[DFT-PBE] Ni2GeSi (P21): average volume per atom = 12.4 Å³ per atom
[DFT-r2SCAN] anatase HfO2 (I41/amd): average volume per atom = 13.8 Å³ per atom; vs measured: HfO2 (P21/c): volume = 11.53 Å³/atom (diffraction)
[DFT-PBEsol] Ca2TiGeN4 (I-4): average volume per atom = 13.7 Å³ per atom
[rev-vdW-DF2] InB3N4 (P-6m2): average volume per atom = 12.1 Å³ per atom